La6WO12 [R-3, no. 148] | HSE06 | atomic volume 16 Å³ per atom
ScCoSn [Pnma, no. 62], spin-paired calculation | r2SCAN | atomic volume 18 Å³ per atom
Ta6Mo5Mn [Immm] | r2SCAN | atomic volume 16 Å³ per atom
Ge5Te6 [R-3m, no. 166] | rev-vdW-DF2 | atomic volume 27 Å³ per atom
Fe8Co2Si [C2/m] | r2SCAN | atomic volume 11 Å³ per atom
PbLu2S4 [Pnma, no. 62] | r2SCAN | atomic volume 24 Å³ per atom
SrReO4 [I4_1/a, no. 88] | r2SCAN | atomic volume 15 Å³ per atom
LiCa6Ni2 [Immm, no. 71] | r2SCAN | atomic volume 30 Å³ per atom
Ba3Mn2O8 [R-3m, no. 166] | HSE06 | atomic volume 16 Å³ per atom [measured: volume = 15.53 Å³/atom (295 K, diffraction)]
cubic K2TeBr6 | r²SCAN+rVV10 | atomic volume 33 Å³ per atom [measured: volume = 34.47 Å³/atom (diffraction)]
AgRhS2 [R3m, no. 160] | r2SCAN | atomic volume 18 Å³ per atom
K2Sr3Br8 [C2/m, no. 12] | r²SCAN+rVV10 | atomic volume 40 Å³ per atom
Li3CuO3 [P4_2/mnm, no. 136], spin-paired calculation | r²SCAN+U | atomic volume 10 Å³ per atom
BaSn2Cl6 [C2/m, no. 12] | r²SCAN+rVV10 | atomic volume 30 Å³ per atom
Cu2SiSe3 [Cc] | r2SCAN | atomic volume 21 Å³ per atom
Cu3BS4 [I-42m, no. 121] | r2SCAN | atomic volume 16 Å³ per atom